DFT results

YCuOS [#129], pressurized to 5 GPa
functional: SevenNet-0+D3(BJ) (machine-learned potential)
volume: 14.2 Å³ per atom

LiCaAs [P-6m2]
functional: PET-OMat-S (machine-learned potential)
remark: without LO-TO splitting
highest zone-center phonon frequency: 438 cm⁻¹

Cd4Al2PNO4 [Cm]
functional: MACE-MPA-0 (machine-learned potential)
shear modulus (Hill average): 28.26 GPa
Young's modulus (Hill average): 77.77 GPa
highest zone-centre vibration of the computed cell: 702.9 cm⁻¹
energy of mixing from Cd2AlNO2 and Cd2AlPO2 in the Cmc21 structure: 18.46 meV/atom
Poisson's ratio (Hill average): 0.376
longitudinal speed of sound in a polycrystal: 5.129 km/s

MgTe [#160], +0.5% (0001) biaxial strain
functional: PET-OMat-S (machine-learned potential)
volume: 34.7 Å³ per atom
experimental value: unstrained MgTe (P63mc): volume 33.00 Å³/atom (diffraction)